Simulation summary

| crystal | space group | method | ΔH_f [eV atom⁻¹] | observed |
|---|---|---|---|---|
| silver(I) telluride | P2₁2₁2₁ | GGA-PBE | -0.06 | Ag2Te (P21/c): formation enthalpy = -37.3 kJ/mol |